Simulation summary

HISS+SOC run on orthorhombic ordered Zn0.75Cd0.25Se in #38 finished: calculated direct gap E_g,dir = 2.455 eV [experimental value: Zn0.75Cd0.25Se (alloy, F-43m): band gap = 2.46 eV (film, 15 K, photoluminescence)]
SevenNet-0 (machine-learned potential) run on Lu5YO9 in P31m finished: cell volume per atom = 12.9 Å^3/atom
PET-OMAD-S (machine-learned potential) run on orthorhombic C4TaTiV2 in #25 finished: formation energy per atom = -0.67 eV per atom
DFT-PBEsol run on monoclinic AcLuNa2Te4 in #10 finished: K_0 = 30 GPa
DFT-r2SCAN run on rhombohedral potassium niobium oxide (KNbO3) in #148 finished: formation energy per atom = -2.75 eV per atom [experimental value: KNbO3 (orthorhombic perovskite, Amm2): formation enthalpy = -1336 kJ/mol (powder, 298 K, oxide melt solution calorimetry with thermochemical cycle)]
PET-MAD-S 1.6+D3(BJ) (machine-learned potential) run on CsPb2F5 in I4/mmm, -0.8% uniaxial strain along [100] finished: cell volume per atom = 19.0 Å^3/atom
DFT-r2SCAN run on NbSn2 in I4/mcm finished: electrical resistivity at 300 K = 39.6 uOhm cm
SevenNet-l3i5 (machine-learned potential) run on monoclinic La2LiO6Ru in #14 (remark: not the ground state) finished: formation energy per atom = -2.44 eV per atom
rev-vdW-DF2 run on monoclinic lutetium oxyfluoride finished: calculated band gap E_g = 4.58 eV
DFT-r2SCAN run on CrTiCoSi in F-43m (remark: doubtful: the run may have ended in a false, metastable or unconverged electronic or spin state) finished: elastic stiffness coefficient c12 = 150.1 GPa, elastic stiffness coefficient c44 = 98.00 GPa, largest single-site spin moment (m_max) = 3.260 μ_B
DFT-PBEsol run on monoclinic Ge2O3S in #4 finished: K_0 = 23 GPa
DFT-r2SCAN run on orthorhombic CaI3In in #63 finished: max. Γ phonon freq. (computed cell) = 184.4 cm-1
DFT-r2SCAN run on Ta3Ir in Pm-3n, on the lattice of Mo3Ir finished: electronic DOS in a window of about ±0.2 eV centered on the Fermi energy = 0.371 states/eV per atom
SevenNet-0 (machine-learned potential) run on trigonal OSe2Sr3 in #164 finished: formation energy per atom = -2.18 eV per atom
r2SCAN+D3(BJ) run on cubic CaLa2O4 in #227 finished: low-frequency dielectric constant = 16.7
DFT-r2SCAN run on orthorhombic ordered Ge0.5Sn0.5O2 in #65 finished: cell volume per atom = 10.7 Å^3/atom